Simulation summary

Crystal	Space group	Method	Cell volume per atom [Å³ per atom]	experimental value
PoHgSe2	No. 12	PET-MAD-S 1.6+D3(BJ) (machine-learned potential)	28.8	-
Cd2Hg2ZnSe5	No. 119	Stillinger-Weber (force field)	26.8	-
TaPt2Si3	Pmc21	MACE-MPA-0 (machine-learned potential)	15.3	-
YbCuSb2	P4/nmm	MACE-MPA-0 (machine-learned potential)	23.6	-
InAl4GaSe5S	No. 8	rev-vdW-DF2	25.3	-
Ni3Pt	No. 194	r2SCAN	11.9	-
LiZnCl3	No. 12	r2SCAN+D4	22.5	-
YTi2Rh2	No. 139	PBEsol	18.5	-
Zr8NbMoGa6	No. 121	r2SCAN+SOC	19.0	-
Ge2SbTeSe2	No. 6	rVV10	28.8	-
HoPO4	I41/amd	CHGNet 0.3.0 (machine-learned potential)	12.1	volume = 11.86 Å³/atom (diffraction)
SnAs2Te4	No. 12	BEEF-vdW	31.0	-
CuPdAu7	No. 149	EAM (force field)	16.2	-
CaPtAuAl2	No. 42	r2SCAN-L	19.7	-
La3Y3P2S4	No. 8	PET-MAD-S 1.6 (machine-learned potential)	24.0	-
ZrCoNiZn	F-43m	PBEsol	13.4	-